First-principles data

We ran PET-OMat-S (machine-learned potential) on Y3Ru2Au in P4/mmm and found that its bulk elastic modulus is 98 GPa. We ran DFT-PBEsol on AlOsRuZr in F-43m, no. 216 (in the ZrRuFeAl lattice) and found that its calculated electronic band gap is 0.00 eV. When MnRu3Ga4 in P4/mmm is calculated with PBEsol+DMFT, the maximum PM-phase persistent d-shell moment is 2.813 μ_B and the largest instantaneous d-electron local moment is 3.135 μ_B. We ran SevenNet-0 (machine-learned potential) on CuPt12Ti3 in P4/mmm, no. 123 (remark: without LO-TO splitting) and found that its highest Γ-point phonon frequency is 181 cm⁻¹. When LiO (lithium peroxide) in P63/mmc, no. 194 (from an initial WZ structure) is calculated with MS2, the calculated electronic band gap is 0.00 eV. When AuBr7Rb2 in I4/mmm, no. 139 is calculated with MS-PBEl (remark: doubtful), the harmonic mean of the directional hole effective masses is 0.837 m_e. We ran PET-OMat-S (machine-learned potential) on defect chalcopyrite mercury gallium selenide in I-4, no. 82 (uniaxial strain ∥ [001]: +1%) and found that its energy relative to the unstrained structure is 0.245 meV per atom and its uniaxial normal stress (compression negative) is 0.292 GPa. We ran rVV10 on C10H10Cl2HgN6O2 in P-1, no. 2 (at a pressure of 1.5 GPa) and found that its average volume per atom is 10.2 Å³/atom. When C10H10Cl2HgN6O2 (P-1) at ambient pressure is measured, the volume is 11.54 Å³/atom (298 K, diffraction). When Al2Ca2Te5 in P-3m1, no. 164 is calculated with HSE06+D3, the average volume per atom is 33.0 Å³/atom. When FeGa2HfMn in I-4m2, no. 119 is calculated with DFT-HSE06, the calculated electronic band gap is 0.00 eV. When AlB3As4 in R3m (+1% uniaxial strain along [1-100]) is calculated with DFT-r2SCAN, the average volume per atom is 16.0 Å³/atom. We ran BEEF-vdW on Co3Lu2NiSi4 in Ibam, no. 72 (Ibam ordered phase, 25% dissimilar pairs) (remark: doubtful: it includes the strain energy of another functional's geometry) and found that its energy relative to the C222 ordering is -3.330 meV per atom.